DFT results

| formula | space group | functional | result | measured |
|---|---|---|---|---|
| CaFeOSe | No. 36 | HSE06 | calculated smallest direct gap 3.10 eV | band gap 2.11 eV (polar orthorhombic layered polymorph (Cmc21), powder, diffuse reflectance UV-visible spectroscopy) |
| Cr2(PO4)(P2O7) | Cc | HSE06 | calculated smallest direct gap 1.37 eV; volumetric mass density 3.24 g/cm³; E_compound − E_competing phases 53 meV per atom | - |
| Cd5Te4Se | P3m1 | r2SCAN+rVV10 | calculated smallest direct gap 0.77 eV | Cd5Te4Se (alloy, F-43m): band gap 1.43 eV (photoluminescence) |
| Bi₂TiO₅ | No. 36 | HSE06 | calculated smallest direct gap 3.92 eV; calculated band gap including spin-orbit coupling 3.60 eV | - |
| LaCd₃As₃ | No. 194 | HSE06 | calculated smallest direct gap 0.93 eV | - |
| Mg₂SnSiP₄ | No. 82 | HSE06 | calculated smallest direct gap 2.34 eV; calculated band gap including spin-orbit coupling 2.33 eV | - |
| MgInGaO₄ | No. 74 | HSE06 | calculated smallest direct gap 3.56 eV | - |
| half-Heusler TiPtSn | - | HSE06 | calculated smallest direct gap 2.21 eV; volumetric mass density 10.24 g/cm³; E_compound − E_competing phases -257 meV per atom | - |